Simulation summary

With PBEsol, we obtain for monoclinic Ni2Pt2SiGe3 (space group #6) (shear strain of +2.25% between the [001] and [010] directions) a N(E) within ~0.2 eV of E_F of 0.350 states/eV per atom, a ΔE vs. the undeformed cell of 1.371 meV/atom and a τ of 1.406 GPa. With r2SCAN, we obtain for Sr2Co2O5 (space group P4/mmm) (spins ferromagnetic) a V/N of 12 Å3/atom. Experimentally, Sr2Co2O5 (Ima2) has a volume of 13.36 Å³/atom (diffraction). Calculations on MgScGaSnN4 (space group Pm) (+3.6% biaxial strain in the (100) plane) with GW (G0W0@PBE) yield a calculated direct gap E_g,dir of 1.742 eV. With WC, we obtain for cubic ZrCaO3 (remark: without LO-TO splitting) a top zone-centre optical mode of 629 cm⁻¹. Calculations on Au3Ga (space group Pm-3m) with PET-OMat-S (machine-learned potential) (remark: without LO-TO splitting) yield a top zone-centre optical mode of 122 cm⁻¹. Calculations on orthorhombic Zr2PbBaO6 (space group #25) with PBEsol+U yield an average electron effective mass of 0.68 m_e. Calculations on CdCl2-type NiCl2 (-1% equibiaxial strain in (0001)) with rev-vdW-DF2 yield a lattice parameter a of 3.414 Å, a lattice parameter c of 17.07 Å, a density ρ of 3.745 g/cm3, an average nearest-neighbor distance of 2.375 Å, a distance from nickel to the closest atom in its first coordination shell of 2.375 Å and a distance from Ni to its farthest first-shell neighbor of 2.375 Å. Measurements on unstrained NiCl2 (CdCl2 type, R-3m) find a = 3.483 Å. Measurements on unstrained NiCl2 (R-3m) find a density of 3.51 g/cm³ (298 K). Calculations on layered perovskite Sr2RuO4 (space group I4/mmm) with PBE yield a net magnetic moment μ of 0.0 μB/atom. Calculations on 1T-HfS2 (-0.5% equibiaxial strain in (0001)) with PBE+D3(BJ) yield a calculated direct gap E_g,dir of 1.772 eV. With SevenNet-0 (machine-learned potential), we obtain for tetragonal Zr2TaBa3O9 (space group #123) a bulk modulus B_0 of 155 GPa. With PBEsol, we obtain for rhombohedral Al3Ga4N3As4 (space group #160) a N(E) within ~0.4 eV of E_F of 0.120 states/eV per atom. With PBE, we obtain for W2IrNi (space group Pmmm) a Hill-averaged Poisson ratio of 0.305, a longitudinal sound speed in the polycrystalline material of 5.162 km/s, a speed of sound (shear waves, polycrystal) of 2.733 km/s and a θ_D^el of 373.9 K. With optB88-vdW, we obtain for rhombohedral GeBiSbTe4 (space group #160) a V/N of 33 Å3/atom. Calculations on hexagonal Bi2Na3K3 (space group #187) with PBE+D3(BJ) (remark: doubtful: the gap is so narrow that the bands may be crossed or inverted) yield a calculated direct gap E_g,dir of 0.039 eV. Calculations on Ga3Al3N3As2P (space group P31m) (-1.2% biaxial strain in the (0001) plane) with PBEsol yield a N(E) within ~0.4 eV of E_F of 0.127 states/eV per atom, a ΔE vs. the undeformed cell of 3.234 meV/atom and a direction-averaged in-plane stress σ_ip (positive for tension) of -2.424 GPa. Calculations on cubic Ag2SiF6 (space group #225) with SevenNet-0 (machine-learned potential) yield a formation energy from the elements of -2.2 eV/atom. With PET-OMat-S (machine-learned potential), we obtain for SnBeSe2 (space group R-3m) a V/N of 21 Å3/atom. With SevenNet-0 (machine-learned potential), we obtain for rhombohedral SnCs4GeBr12 (space group #166) a V/N of 39 Å3/atom. Calculations on rhombohedral PdCo (space group #166) with PW91 yield a net magnetic moment μ of 1.1 μB/atom. When PdCo (Fm-3m) is measured, the saturation moment per atom is 1.16 μB (extrapolated to 0 K and infinite field, magnetic induction). With PBE, we obtain for a nanosheet of GaP an average nearest-neighbor distance of 2.262 Å, a thickness d from the bottommost to the topmost atom of 0.000 Å, a lattice parameter a of 3.919 Å and an average of the 3 shortest interatomic distances from the Ga site of 2.262 Å. Calculations on cotunnite (PbCl2) (space group #62) (+1.5% equibiaxial strain in (010)) with PBEsol yield a harmonic mean of the directional hole effective masses of 5.155 m_e, a ΔE vs. the undeformed cell of 0.757 meV/atom and a direction-averaged in-plane stress σ_ip (positive for tension) of 0.495 GPa. With r2SCAN, we obtain for PbGe (space group P63mc) a N(E) within ~0.2 eV of E_F of 0.110 states/eV per atom. With rSCAN, we obtain for hexagonal NiZr6Te2 (space group #189) a N(E) within ~0.2 eV of E_F of 0.539 states/eV per atom. Calculations on Pb2Ge (space group Fm-3m) with LDA yield a V/N of 28 Å3/atom. Calculations on LuGe2TaO6 (space group P4/mmm) with LDA yield a calculated direct gap E_g,dir of 0.146 eV. With PET-OMAD-S (machine-learned potential), we obtain for rhombohedral BiVLi2O6 (space group #146) (+2% equibiaxial strain in (0001)) a V/N of 11 Å3/atom. With PBEsol, we obtain for AlH3 (space group Pnnm) (+1% uniaxial strain along [100]) a V/N of 10 Å3/atom. In the lab, unstrained AlH3 (Pnnm) shows a volume of 9.52 Å³/atom (293 K, diffraction). With PBE, we obtain for trigonal CdPbSe2 (space group #156) a formation energy from the elements of -0.5 eV/atom. With SevenNet-0 (machine-learned potential), we obtain for hexagonal NbSiC2 (space group #186) (remark: doubtful: it relaxed to a cell whose proportions differ from the given one's by over 8%) a V/N of 12 Å3/atom. Calculations on cubic AlFeLa2O6 (space group #225) with r2SCAN+rVV10 yield a net magnetic moment μ of 0.5 μB/atom. Calculations on trigonal In2GaP2Bi (space group #156) (-1.5% biaxial strain in (0001), no Poisson relaxation) with LDA yield a calculated E_g of 0.0 eV. With rev-vdW-DF2, we obtain for a nanosheet of GeSb2Se2Te2 (remark: doubtful) an electron affinity of 4.3 eV.